First-principles data

Bi2MnSe2Te2 (R3m, rhombohedral), ε_biax = -1% in the (0001) plane
functional: PBE+D3(BJ)
unit cell dimension a: 4.120 Å
c-axis length: 39.40 Å
mass density: 7.620 g/cm3
mean NN distance: 2.858 Å
shortest center-to-vertex distance in the Bi coordination polyhedron: 2.861 Å
maximum distance from Bi to its first-shell neighbors: 3.213 Å

ordered W0.5Mo0.5O3 (Cmm2, orthorhombic)
functional: DFT-PBE
unit cell dimension a: 10.80 Å
unit cell dimension b: 10.83 Å
c-axis length: 3.945 Å
mass density: 5.409 g/cm3
mean NN distance: 1.784 Å
shortest center-to-vertex distance in the O coordination polyhedron: 1.736 Å

CoFeNiPt (Pmmm, orthorhombic), ε_biax = -2% in the (001) plane
functional: DFT-PBE
unit cell dimension a: 3.569 Å
unit cell dimension b: 3.591 Å
c-axis length: 3.821 Å
mass density: 12.50 g/cm3
mean NN distance: 2.532 Å
shortest center-to-vertex distance in the Co coordination polyhedron: 2.532 Å

MgCdZn3S5 (R3m)
functional: DFT-PBEsol
unit cell dimension a: 3.885 Å
c-axis length: 48.08 Å
mass density: 3.910 g/cm3
mean NN distance: 2.351 Å

tetragonal O3PbV, ε_biax = +1.6% in the (110) plane
functional: DFT-r2SCAN
unit cell dimension a: 3.806 Å
c-axis length: 4.844 Å
mass density: 7.244 g/cm3
mean NN distance: 1.941 Å
shortest center-to-vertex distance in the Pb coordination polyhedron: 2.403 Å
maximum distance from Pb to its first-shell neighbors: 2.403 Å
measured: unstrained O3PbV (tetragonal, P4mm): a = 3.8, c = 4.67 Å

Nb3Sn (Pm-3m), at 6 GPa
functional: DFT-r2SCAN
unit cell dimension a: 4.165 Å
mass density: 9.135 g/cm3
mean NN distance: 2.945 Å
shortest center-to-vertex distance in the Nb coordination polyhedron: 2.945 Å
maximum distance from Nb to its first-shell neighbors: 2.945 Å
volume strain ε_V: -3.306 %
measured: Nb3Sn (Pm-3n) at ambient pressure: density 8.92 g/cm³

As2LiO7Sc (C2, monoclinic), [100] axis strained uniaxially by +2.4%
functional: DFT-PBEsol
unit cell dimension a: 6.928 Å
unit cell dimension b: 8.549 Å
c-axis length: 4.845 Å
mass density: 3.741 g/cm3
mean NN distance: 1.765 Å
shortest center-to-vertex distance in the Li coordination polyhedron: 2.109 Å
measured: As2LiO7Sc (C2): a = 6.79, b = 8.532, c = 4.845 Å (single crystal, 293 K, single-crystal X-ray diffraction, on the paper's own axes)

KMnO3Rb2 (C2/m, monoclinic)
functional: PBE+U
unit cell dimension a: 7.391 Å
unit cell dimension b: 11.49 Å
c-axis length: 6.861 Å
β (conventional cell): 101.6 degrees

O3PbSb (Fm-3m, cubic)
functional: DFT-PBEsol
unit cell dimension a: 8.357 Å
mass density: 8.580 g/cm3
mean NN distance: 2.212 Å

AuSSbSe (Amm2, orthorhombic), at 1 GPa
functional: DFT-PBEsol
unit cell dimension a: 3.819 Å
unit cell dimension b: 3.771 Å
c-axis length: 11.71 Å
mass density: 8.465 g/cm3
mean NN distance: 2.635 Å

BaMnSb2 (I4/mmm), -1.2% biaxial strain in the (001) plane
functional: DFT-PBE
remark: not the ground state
unit cell dimension a: 4.429 Å
c-axis length: 24.94 Å
mass density: 5.917 g/cm3
mean NN distance: 3.055 Å
shortest center-to-vertex distance in the Mn coordination polyhedron: 2.748 Å
maximum distance from Mn to its first-shell neighbors: 2.748 Å
measured: unstrained BaMnSb2 (I4/mmm): a = 4.53, c = 24.34 Å (diffraction)

AlGaInP3 (Cm, monoclinic), ε_biax = +0.75% in the (100) plane
functional: DFT-PBE
unit cell dimension a: 13.22 Å
unit cell dimension b: 4.020 Å
c-axis length: 5.703 Å
mass density: 3.698 g/cm3
mean NN distance: 2.415 Å
shortest center-to-vertex distance in the Ga coordination polyhedron: 2.388 Å

GeO6Si2 (C222, orthorhombic), ε_biax = -3% in the (100) plane
functional: DFT-PBEsol
unit cell dimension a: 5.329 Å
unit cell dimension b: 8.811 Å
c-axis length: 5.524 Å
mass density: 2.878 g/cm3
mean NN distance: 1.633 Å
(100) out-of-plane strain: 3.035 %

ordered Mg0.5Zn0.5O (Pmc2_1, orthorhombic)
functional: DFT-PBEsol
unit cell dimension a: 3.273 Å
unit cell dimension b: 5.613 Å
c-axis length: 5.163 Å
mass density: 4.261 g/cm3
mean NN distance: 1.968 Å

Ba2FeNbO6 (BFN) (P4/mmm, tetragonal)
functional: DFT-PBEsol
unit cell dimension a: 3.994 Å
c-axis length: 8.261 Å
mass density: 6.546 g/cm3
mean NN distance: 2.138 Å
shortest center-to-vertex distance in the Nb coordination polyhedron: 1.961 Å
maximum distance from Nb to its first-shell neighbors: 1.997 Å

SiCO4 (Cmmm), at 5 GPa
functional: DFT (LDA)
unit cell dimension a: 5.745 Å
unit cell dimension b: 5.781 Å
mass density: 4.262 g/cm3
volume strain ε_V: -3.560 %

SbSc2BN4 (Cm), at 5 GPa
functional: DFT-PBEsol
unit cell dimension a: 11.71 Å
unit cell dimension b: 3.059 Å
c-axis length: 5.272 Å
mass density: 5.068 g/cm3
mean NN distance: 1.825 Å
Sc-site bond length averaged over the 4 nearest neighbours: 2.161 Å

BP (P63/mmc), -0.5% uniaxial strain along [1-100]
functional: rev-vdW-DF2
unit cell dimension a: 3.199 Å
c-axis length: 7.100 Å
mass density: 2.198 g/cm3
mean NN distance: 1.847 Å
shortest center-to-vertex distance in the P coordination polyhedron: 1.847 Å
maximum distance from P to its first-shell neighbors: 1.851 Å
measured: unstrained BP (cubic, F-43m): density 2.97 g/cm³

MoSe4Ti (Pmma, orthorhombic), at 2 GPa
functional: PBE+D3(BJ)
unit cell dimension a: 12.19 Å
unit cell dimension b: 3.304 Å
c-axis length: 5.808 Å
mass density: 6.529 g/cm3
mean NN distance: 2.519 Å
shortest center-to-vertex distance in the Ti coordination polyhedron: 2.519 Å

rock-salt NaBr (Fm-3m), +0.75% biaxial strain in the (111) plane
functional: DFT-PBE
unit cell dimension a: 6.040 Å
mass density: 3.102 g/cm3
mean NN distance: 3.020 Å
shortest center-to-vertex distance in the Na coordination polyhedron: 3.020 Å
maximum distance from Na to its first-shell neighbors: 3.020 Å
(111) out-of-plane strain: -0.623 %
measured: unstrained NaBr (cubic, Fm-3m): density 3.2 g/cm³ (298 K); unstrained NaBr (rock-salt (B1), Fm-3m): a = 5.96 Å (298 K)

Fe3Ni4Pt (R-3m, rhombohedral), ε_biax = +0.75% in the (0001) plane
functional: DFT-PBEsol
unit cell dimension a: 5.082 Å
c-axis length: 12.37 Å
mass density: 10.76 g/cm3
mean NN distance: 2.531 Å
shortest center-to-vertex distance in the Fe coordination polyhedron: 2.531 Å
maximum distance from Fe to its first-shell neighbors: 2.541 Å

Co2RhRu (C2/m, monoclinic), ε_biax = +2% in the (100) plane
functional: DFT-PBE
unit cell dimension a: 8.435 Å
unit cell dimension b: 2.676 Å
c-axis length: 4.652 Å
mass density: 10.35 g/cm3
mean NN distance: 2.576 Å
shortest center-to-vertex distance in the Rh coordination polyhedron: 2.604 Å

LaNSc3 (Pm-3m, cubic)
functional: DFT (LDA)
unit cell dimension a: 4.538 Å
mass density: 5.112 g/cm3
mean NN distance: 2.457 Å

RbAlO2 (Fd-3m)
functional: DFT-PBE
unit cell dimension a: 8.115 Å
mass density: 3.591 g/cm3
mean NN distance: 2.159 Å
measured: a = 7.91 Å (diffraction)

CGePbSi (P3m1, trigonal), at 3 GPa
functional: rev-vdW-DF2
unit cell dimension a: 3.546 Å
c-axis length: 21.44 Å
mass density: 6.827 g/cm3
mean NN distance: 2.213 Å
shortest center-to-vertex distance in the Ge coordination polyhedron: 2.301 Å
maximum distance from Ge to its first-shell neighbors: 2.437 Å

CMo2P3Ru2 (P3m1, trigonal)
functional: DFT-r2SCAN
unit cell dimension a: 3.218 Å
c-axis length: 11.77 Å
mass density: 7.854 g/cm3
mean NN distance: 2.335 Å
shortest center-to-vertex distance in the Ru coordination polyhedron: 2.295 Å
maximum distance from Ru to its first-shell neighbors: 2.385 Å

Zr2WTiSi4 (Pm)
functional: DFT (LDA)
unit cell dimension a: 5.076 Å
unit cell dimension b: 3.705 Å
c-axis length: 6.572 Å
mass density: 7.078 g/cm3
mean NN distance: 2.506 Å
β (conventional cell): 92.02 degrees

CoPSe3 (R-3, rhombohedral), at 4 GPa
functional: r²SCAN+rVV10
unit cell dimension a: 6.113 Å
c-axis length: 17.04 Å
mass density: 5.903 g/cm3
mean NN distance: 2.311 Å
shortest center-to-vertex distance in the P coordination polyhedron: 2.223 Å
maximum distance from P to its first-shell neighbors: 2.320 Å

LaTiO2S (P4/mmm), at 6 GPa
functional: DFT-PBE
unit cell dimension a: 3.959 Å
c-axis length: 4.691 Å
mass density: 5.665 g/cm3
mean NN distance: 2.217 Å
shortest center-to-vertex distance in the La coordination polyhedron: 2.799 Å
maximum distance from La to its first-shell neighbors: 3.069 Å

LiGaTe2 (lithium gallium ditelluride) (R3m, rhombohedral)
functional: DFT-PBEsol
unit cell dimension a: 4.336 Å
c-axis length: 21.36 Å
mass density: 4.753 g/cm3
mean NN distance: 2.587 Å

ordered W0.5Mo0.5Se2 (Pmmn, orthorhombic)
functional: PBE+D3(BJ)
unit cell dimension a: 3.279 Å
unit cell dimension b: 12.76 Å
c-axis length: 5.680 Å
mass density: 8.326 g/cm3
mean NN distance: 2.529 Å
shortest center-to-vertex distance in the W coordination polyhedron: 2.528 Å

BIn5N4P2 (P3m1, trigonal), ε_biax = +2% in the (0001) plane
functional: DFT-PBEsol
unit cell dimension a: 3.617 Å
c-axis length: 17.85 Å
mass density: 5.774 g/cm3
mean NN distance: 2.086 Å
shortest center-to-vertex distance in the N coordination polyhedron: 1.539 Å
maximum distance from N to its first-shell neighbors: 2.209 Å